First-principles data

[hybrid DFT (HSE06)] rhombohedral In2Al5Sb6As (R3m, rhombohedral), -3% (0001) biaxial strain: cell volume per atom = 28.7 A^3/atom
[HSE06+D3] hexagonal Kr (P6_3/mmc, hexagonal), +2% [1-100] uniaxial strain: cell volume per atom = 56.3 A^3/atom
[MACE-MPA-0 (machine-learned potential)] orthorhombic Cu3Ag2Zn (Cmmm, orthorhombic) (remark: doubtful: it relaxed to a cell whose proportions differ from the given one's by over 8%): cell volume per atom = 14.4 A^3/atom
[HSE06+D3(BJ)] monoclinic C12H8AgN5O3 (C2, monoclinic): cell volume per atom = 11.1 A^3/atom [expt.: volume = 11.46 Å³/atom (293 K, diffraction)]